EuNdSi9 (Pmmn) was studied in PBE+U, where its volume equals 19 Å³ per atom.

Within r²SCAN, AlAs₂Ga₂Sb (P3m1) (under uniaxial strain of +0.5% in the [112̄0] direction) is found to have a volume of 25 Å³ per atom.

CuNiTiZn (P4mm) was studied in GGA-PBE, where its volume equals 13 Å³ per atom.

Within PET-OMAD-S (machine-learned potential), N₄Nb₃Ta (Pmm2) (biaxially strained by -3% in the (001) plane) is found to have a volume of 10 Å³ per atom.

Within PET-OMAD-S (machine-learned potential), beta-AgI (P6₃mc) is found to have a volume of 34 Å³ per atom. Experiment gives it a volume of 34.03 Å³/atom (diffraction).

N₄Sn₃ (P31c) (under uniaxial strain of +2.4% in the [11̄00] direction) was studied in SevenNet-l3i5 (machine-learned potential), where its volume equals 18 Å³ per atom.

Within EAM (force field), AgAl₂Ni (R3m) (remark: doubtful: it relaxed to a cell whose proportions differ from the given one's by over 8%) is found to have a volume of 16 Å³ per atom.

alpha-CK₂O₃ (P6₃/mmc) was studied in GGA-PBE, where its volume equals 17 Å³ per atom. In the lab, CK2O3 (P21/c) shows a volume of 15.66 Å³/atom (diffraction).

Within MACE-MPA-0 (machine-learned potential), Al₂BiO₆Sc (R3) is found to have a volume of 11 Å³ per atom.

chalcopyrite AlCuTe₂ (under uniaxial strain of +1.2% in the [110] direction) was studied in SevenNet-l3i5 (machine-learned potential), where its volume equals 28 Å³ per atom.

Co₃FeMnNi₃ (R3̄m) (biaxially strained by +0.8% in the (0001) plane) was studied in SevenNet-0 (machine-learned potential), where its volume equals 11 Å³ per atom.

Al3InP4 (P-43m) was studied in GGA-PBEsol, where its volume equals 22 Å³ per atom.

AuSi4 (Ccce) (at 2.5 GPa) was studied in PET-OMat-S (machine-learned potential), where its volume equals 16 Å³ per atom.

FOSb (P2₁/c) was studied in PBE+D3(BJ), where its volume equals 16 Å³ per atom. In the lab, FOSb (Pnma) shows a volume of 16.62 Å³/atom (diffraction).

Hg₃SSe₂TeZn (Pm) (biaxially strained by +2% in the (001) plane) was studied in WC, where its volume equals 28 Å³ per atom.

ZrGe3O8 (C222) was studied in rigid-ion Morse (force field), where its volume equals 11 Å³ per atom.

SnPtSe4 (P-3m1) (+1% uniaxial strain along [11-20]) was studied in PBE+D3(BJ), where its volume equals 23 Å³ per atom.

Within GGA-PBEsol, fluorite-type AuIn₂ (biaxially strained by -1% in the (001) plane) is found to have a volume of 23 Å³ per atom. In the lab, unstrained AuIn2 (Fm-3m) shows a volume of 22.91 Å³/atom (diffraction).

fcc Pd was studied in GGA-PBE, where its volume equals 15 Å³ per atom. As measured, Pd (Fm-3m) has a volume of 14.75 Å³/atom (diffraction).

Within GGA-PBEsol, Fe₂PdPt (C2/m) is found to have a volume of 13 Å³ per atom.

Within PBE+D3(BJ), GeO₂Sn (P2₁/m) (pressurized to 9 GPa) is found to have a volume of 14 Å³ per atom.

AlBiO₄ (P3₁21) was studied in MACE-MPA-0 (machine-learned potential), where its volume equals 16 Å³ per atom.

GeO₄Si (P2₁/c) (under uniaxial strain of +0.75% in the [001] direction) was studied in rigid-ion Morse (force field), where its volume equals 9 Å³ per atom.

Within PET-MAD-S 1.6 (machine-learned potential), HfZrGeSiO8 (I-4) (-0.8% uniaxial strain along [001]) is found to have a volume of 10 Å³ per atom.